Calculated properties

1. Sn₂Pb₃S₂Se₃ (space group R3m), (11-20) surface, 4.2 Å film: DFT (PBEsol) surface energy 0.2 J/m²
2. Zn2Ge2AsSb3 (space group C2): PET-OMat-S (machine-learned potential) formation energy 0.0 eV per atom
3. Zn₂MgO₃ (space group Pmn2₁): hybrid DFT (HSE06) computed band gap 3.0 eV [experiment: Zn2MgO3 (alloy, P63mc): band gap = 3.99 eV (film, optical transmission)]
4. MgScZr2, (110) film, about 9 Å thick, with Cd for the outermost Mg: DFT (PBEsol) density of states within about 0.2 eV of the Fermi level 1.394 states/eV per atom
5. wurtzite-derived Mg₂SbN₃ (space group Cmc2₁), (100) surface, 15.4 Å film: DFT (r2SCAN) surface energy 1.4 J/m²
6. SnZn₂GeP₄ (space group Pm): PET-OMAD-S (machine-learned potential) volume 21 Å³ per atom
7. Al₂Ta₃ZrC₂ (space group P3m1), neutral interstitial Al (Alᵢ), 32-atom cell, from the pure elements: r2SCAN+SOC formation energy 1.2 eV
8. ZrPd2Sb (space group P63/mmc), As substituting for Sb, 1 in 8: HISS density of states within about 0.4 eV of the Fermi level 0.407 states/eV per atom
9. NaHgSe (space group C2/m): PET-OMat-S (machine-learned potential) (remark: without LO-TO splitting) highest zone-center phonon frequency 224 cm⁻¹
10. BaZnCO3F2 (space group P63/m), Se substituting for F, 1 in 12: DFT (r2SCAN) computed widest gap near the Fermi level 4.036 eV, computed gap between filled and empty levels 0.000 eV
11. MgCu5 (space group F-43m), neutral Mg-on-Cu antisite (6-fold site), 48-atom cell, Cu-rich: DFT (PBEsol) formation energy 0.4 eV
12. VW4Si3 (space group I4/mcm): MACE-MPA-0 (machine-learned potential) lowest optical phonon at the zone centre (negative if imaginary) 74.01 cm⁻¹